Computed values

near-interface Ge dangling bond (back bonds: 2 Ge, 1 O) in HfO2 on Ge(001), interface 2 (lower Ge(001) face in contact with HfO2), 0.3 Å into the Ge / HSE06 (remark: one site in one model; one charge is only metastable; this method failed its lab check on Si and SiC) / trap energy E_T − E_V for the +1/0 transition, referenced to the Ge valence band -0.26 eV / E_c − E(+1/0), Ge 0.92 eV / thermodynamic transition level ε(+1/0) relative to the valence band maximum of amorphous HfO2 1.53 eV / conduction band minimum of amorphous HfO2 minus the (+1/0) charge transition level 4.02 eV
TaRuSi (#46), c < a < b setting / r²SCAN / a-axis length 7.254 Å / cell parameter along the b axis 11.141 Å / lattice constant c 6.470 Å; vs experiment: a = 7.132, b = 11.292, c = 6.547 Å (orthorhombic TiFeSi type, 300 K, powder XRD, on the paper's own axes)